Calculated properties

With vdW-DF2, we obtain for CuNi5 (space group P-6m2) ((0001) plane strained biaxially by +0.75%) a net magnetization of 0.42 μB/atom.

With PBEsol+U, we obtain for wolframite-type MoNiO4 (space group P2/c) a net magnetization of 0.33 μB/atom.

With PBEsol+SOC, we obtain for WCeO4 (space group C2/c) a net magnetization of 0.14 μB/atom.

Calculations on InMn7N2 (space group P4/mmm) with PBEsol (remark: doubtful) yield a net magnetization of 0.04 μB/atom.

Calculations on Cu2MnHfS4 (space group Fmm2) with PBEsol+U yield a net magnetization of 0.00 μB/atom.

With HSE06, we obtain for Ga3Co4Cr (space group P4/mmm) (P = 16 GPa) a net magnetization of 0.61 μB/atom. In experiments on CoCr0.25Ga0.75 (alloy) at ambient pressure, the saturation moment per atom is 0.35 μB (0 K, quenched, bulk magnetic measurements).

Calculations on NiMnSi (space group Cm) with PBEsol yield a net magnetization of 0.00 μB/atom. As measured, NiMnSi (Pnma) has a net moment of 0.873 μB/atom.

Calculations on bcc Rh with LDA (remark: doubtful) yield a net magnetization of 0.35 μB/atom.

With HSE06, we obtain for FeMn2As (space group F-43m) (remark: doubtful) a net magnetization of 0.63 μB/atom.

Calculations on Al3Ni2CoRu2 (space group R3m) with HSE06 (remark: doubtful: the run may have ended in a false, metastable or unconverged electronic or spin state) yield a net magnetization of 0.46 μB/atom.

With r²SCAN+rVV10, we obtain for Fe2BeSi (space group P4/mmm) a net magnetization of 0.33 μB/atom.

With r²SCAN+rVV10, we obtain for PtV (space group Pm-3m) a net magnetization of 1.37 μB/atom.

With r²SCAN-L, we obtain for PdPtCo2 (space group P4/mmm) (collinear AFM, moments changing sign from one (100) plane to the next) a net magnetization of 0.00 μB/atom.

With r²SCAN+D3(BJ), we obtain for VTeS (space group P2/m) (FM spin arrangement) a net magnetization of 0.34 μB/atom.

With LDA, we obtain for Mn2FeCoC4 (space group I-4) (-3.6% uniaxial strain along [001]) a net magnetization of 0.12 μB/atom.

With vdW-DF, we obtain for Cu3FeTi4 (space group P4/mmm) a net magnetization of 0.25 μB/atom.

Calculations on MoV2Se4Te2 (space group P-6m2) with rev-vdW-DF2 yield a net magnetization of 0.19 μB/atom.

With PBEsol, we obtain for Ni4Co5 (space group I4/mmm) (sheared by +0.75% between the [001] and [110] axes) a net magnetization of 1.17 μB/atom.

With HLE17, we obtain for Hf2Co6C (space group Fm-3m) (spins alternating (111) planes) a net magnetization of 0.00 μB/atom.

With HSE06, we obtain for FeSr2AsO6 (space group I4/m) (collinear AFM, moments changing sign from one (001) plane to the next) a net magnetization of 0.00 μB/atom.

Calculations on NaCl-type CoN with PBEsol yield a net magnetization of 0.12 μB/atom.

With LDA, we obtain for FePd3B4 (space group Pmm2) (spins parallel) a net magnetization of 0.12 μB/atom.

Calculations on MnNi3Lu2Ge4 (space group P-4m2) with PBEsol+SOC (remark: doubtful) yield a net magnetization of 0.17 μB/atom.

Calculations on Fe3CrLi4O8 (space group P2/m) ((001) plane strained biaxially by -2.4%) with PBEsol yield a net magnetization of 0.37 μB/atom.